Simulation summary

Within r²SCAN+rVV10, MnGeSe4 (space group C2/m) (no spin) is found to have a volume of 20.1 Å³ per atom.

Rb5AgAs2 (space group R-3m) was studied in LMBJ, where its mean electron effective mass equals 0.28 electron masses.

PdPtLiZn (space group I4/mmm, tetragonal) was studied in r²SCAN+SOC, where its volume equals 13.3 Å³ per atom.

TlYbSe$_2$ (space group P6$_3$/mmc, hexagonal) was studied in PET-OMat-S (machine-learned potential), where its shear modulus (Hill average) equals 21.96 GPa, its Young's modulus (Hill average) equals 55.61 GPa, its elastic constant C11 equals 70.23 GPa, its elastic constant C12 equals 23.62 GPa, its elastic constant C13 equals 24.57 GPa and its elastic constant C33 equals 71.21 GPa.

Measurements on TaO2 (P42/mnm) find a band gap of 0.3 eV (film, spectroscopic ellipsometry). Within MS1, TaO2 (space group Fmm2) is found to have a calculated band gap of 0.00 eV.

CoIrGe$_2$ (space group P2$_1$, monoclinic) (uniaxial [001] strain of +0.8%) was studied in MACE-MPA-0 (machine-learned potential), where its volume equals 13.9 Å³ per atom.

Within PET-OMat-S (machine-learned potential), CaPb$_2$Te$_3$ (space group Immm, orthorhombic) is found to have a shear modulus (Hill average) of 20.64 GPa, a Young's modulus (Hill average) of 52.47 GPa, a Poisson's ratio (Hill average) of 0.271, a longitudinal speed of sound in a polycrystal of 3.138 km/s, a transverse speed of sound in a polycrystal of 1.758 km/s and an elastic Debye temperature of 178.6 K.

Within PET-OMat-S (machine-learned potential), LiCoC$_2$O$_6$ (space group R-3, rhombohedral) is found to have a volume of 8.9 Å³ per atom.